Simulation summary

Calculations on rutile GeO2 in P42/mnm (-1% biaxial strain in the (001) plane) with RPBE yield an effective mass of electrons of 0.16 m0. With PW91, we obtain for FeNi in Pm$\bar{3}$m a magnetic moment per atom of 1.73 μB/atom. In experiments on FeNi (alloy, Fm-3m), the saturation moment per atom is 1.64 μB (magnetic induction). With MACE-MPA-0+D3(BJ) (machine-learned potential), we obtain for Li$_2$NbBiO$_6$ in R3 (R3-ordered, unlike-pair fraction 54%) a ΔE$_f$ of -1.97 eV atom⁻¹. With DFT-PBEsol, we obtain for Zn$_2$GeHfO$_6$ in R3 ((0001) in-plane biaxial strain of +0.8%) a volume per atom of 10.7 A^3/atom. With MACE-MPA-0+D3(BJ) (machine-learned potential), we obtain for cubic potassium niobate a volume per atom of 13.1 A^3/atom. In the lab, KNbO3 (P4mm) shows a volume of 12.98 Å³/atom (diffraction). With DFT-r2SCAN, we obtain for NaSr$_2$SiCl in P4mm a ρ$_{calc}$ of 2.002 g/cm3, a mean distance to the closest neighbouring atom of 2.989 Å, a lattice parameter along the a axis of 6.149 Å, a unit-cell edge length c of 5.742 Å and an average distance from the Cl site to its 4 nearest neighbors of 3.076 Å. Calculations on WRuO$_4$ in Cmmm with DFT-PBE yield a volume per atom of 11.1 A^3/atom. With MACE-MPA-0 (machine-learned potential), we obtain for filled skutterudite LaFe$_4$P$_{12}$ (ε$_{biax}$ = +2.25% in the (001) plane, all other strains zero) an elastic strain energy of 18.02 meV/atom and a mean biaxial stress (tension positive) of 8.582 GPa. Calculations on Li$_2$SrGa$_2$ in I4/mmm ((001) in-plane biaxial strain of +1%) with DFT-PBE (remark: without LO-TO splitting) yield a top zone-centre optical mode of 344 cm^-1. Calculations on AgAuSn$_6$Bi$_2$ in C2 with DFT-PBEsol yield a density of states within about 0.2 eV of the Fermi energy of 0.469 states/eV per atom. With RPBE, we obtain for Cu3In3Sn2 in P4mm a density of states within about 0.2 eV of the Fermi energy of 0.385 states/eV per atom. With RPBE, we obtain for 4H-zinc sulphide a ΔE$_f$ of -0.78 eV atom⁻¹. When ZnS (F-43m) is measured, the formation enthalpy is -206.1 kJ/mol, or -1.068 eV/atom. Calculations on ordered Ta$_{0.5}$Nb$_{0.5}$Co$_3$ in P$\bar{6}$m2 (-1.5% [11$\bar{2}$0] uniaxial strain) with PET-OMat-S (machine-learned potential) yield a volume per atom of 12.0 A^3/atom. Calculations on WO$_2$Te in P4/mmm with PW91 yield a computed energy band gap of 0.00 eV. With SevenNet-l3i5+D3(BJ) (machine-learned potential), we obtain for BiInSe$_2$Te in R3m a bulk modulus B$_0$ of 45 GPa. With MACE-MPA-0 (machine-learned potential), we obtain for WCrGe$_2$Si$_2$ in Amm2 a lowest zone-centre optic mode frequency (negative when imaginary) of 133.3 cm^-1. With DFT-PBE, we obtain for AgBiCrMoO$_8$ in I$\bar{4}$ ((110) in-plane biaxial strain of -2%) a computed energy band gap of 1.45 eV. Calculations on an ultrathin sheet of BiSbSe$_3$ (under an in-plane biaxial strain of +4.8%) with DFT-PBEsol yield an elastic strain energy of 32.86 meV/atom and an average in-plane stress σ$_{2D}$ (+ tensile, − compressive) of 3.555 N/m. With PBE+D3(BJ), we obtain for ceria (CeO2) in Fm-3m (-1% uniaxial strain along [110]) (remark: without LO-TO splitting) a top zone-centre optical mode of 420 cm^-1. Experiment gives unstrained CeO2 (cubic fluorite, Fm-3m) a highest zone-centre phonon of 462 cm⁻¹ (powder, Raman spectroscopy). Calculations on Pb2ZrTiO6 in Amm2 (-1% uniaxial strain along [100]) with DFT-PBE yield a computed smallest valence-to-conduction band gap at the same k-point of 2.222 eV. With DFT-PBE, we obtain for BiScSe2Te in R3m an effective mass of electrons of 1.07 m0. Calculations on 3C-gallium phosphide (-2% [110] uniaxial strain) with DFT-r2SCAN yield a volume per atom of 20.0 A^3/atom. As measured, unstrained GaP (F-43m) has a volume of 20.24 Å³/atom (diffraction). With PBE+D3(BJ), we obtain for AlB5As6 in Amm2 (at 0.5 GPa) (remark: doubtful) a density of states within about 0.4 eV of the Fermi energy of 0.078 states/eV per atom. Calculations on a sheet of CaCdCl4 (+3% uniaxial strain in its plane, at right angles to a shortest lattice vector, other dimensions held) with DFT-r2SCAN yield a computed smallest valence-to-conduction band gap at the same k-point of 4.681 eV.